Calculated properties

Compound, Symmetry, Case, Functional, Remark, net spin moment [μB per atom], experiment
Co5Cu3, P-6m2, -2.4% biaxial strain in the (0001) plane, AM05, -, 1.0, -
CoFeB2, "P21/m, no. 11", -, GGA-PBE, -, 0.3, -
Co6MoNb, "P-6m2, no. 187", -, r2SCAN meta-GGA, doubtful, 0.4, -
Mn3AlC, Pm-3m, at 2.5 GPa, RPBE, -, 0.8, "Mn3AlC (cubic perovskite, Pm-3m) at ambient pressure: saturation moment per atom 0.75 μB"
Pd2CoMn, "Pmmm, no. 47", +1% uniaxial strain along [001], LAK, "doubtful: the cells may be in different spin or electronic states, so their differences needn't come from the stated change", 1.7, -
CrFe4B2Si, I4/mcm, at 5 GPa, GGA-PBE, -, 0.7, -
CrBa2Si2O8, "P4bm, no. 100", -, WC, -, 0.2, -
MnCoPt3Ni3, P-4m2, -2.25% biaxial strain in the (001) plane, GGA-PBEsol, -, 0.0, -
MnCo6Pt, P4/mmm, +1.5% biaxial strain in the (100) plane, r2SCAN meta-GGA, -, 1.9, -
VFeCl6, -, sheet, HSE06 hybrid DFT, -, 0.4, -
V2PbBaSe6, "P-6m2, no. 187", at 4 GPa, GGA-PBEsol, -, 0.1, -
TaMnRuAl, F-43m, "-1.5% biaxial strain in the (001) plane, other dimensions held", vdW-DF-cx, -, 0.2, -
CdHg3Co2, "Cmmm, no. 65", -, GGA-PBE, -, 0.0, -
Pd6PtCo7, "P4/mmm, no. 123", at 16 GPa, GGA-PBE, -, 1.1, -
Sr3Mn10O17, R-3m, -, r2SCAN meta-GGA, -, 1.4, -
BaCuVF6, P-31c, -, r2SCAN meta-GGA, -, 0.2, -
CrZrNbN3, "I4mm, no. 107", -, GGA-PBE, -, 0.0, -
Al2EuSi2, "P-3m1, no. 164", +1.5% uniaxial strain along [0001], GGA-PBE, -, 1.4, "unstrained Al2EuSi2 (P-3m1): saturation moment per atom 1.4 μB (single crystal, in a saturating field, 2 K, SQUID magnetisation)"
NiPtCoFe, "Pmmm, no. 47", +0.8% biaxial strain in the (010) plane, GGA-PBEsol, -, 1.4, "unstrained NiPtCoFe (alloy, Fm-3m): saturation moment per atom 1.452 μB (50 K, isothermal magnetization)"
L12 FeNi3, Pm-3m, +0.5% uniaxial strain along [111], GGA-PBEsol, -, 1.2, unstrained FeNi3 (Pm-3m): saturation moment per atom 1.183 μB (magnetic induction)
SnCoLiO4, "Imma, no. 74", -, PBE+U, -, 0.0, -
ReMo2HfS8, "P3m1, no. 156", -, r2SCAN meta-GGA, -, 0.1, -
Ru2PbBaO6, "I-42m, no. 121", -, r2SCAN meta-GGA, -, 0.4, -
SnFe4Ge7, "Amm2, no. 38", "+2% biaxial strain in the (100) plane, other dimensions held", DFT-LDA, -, 0.5, -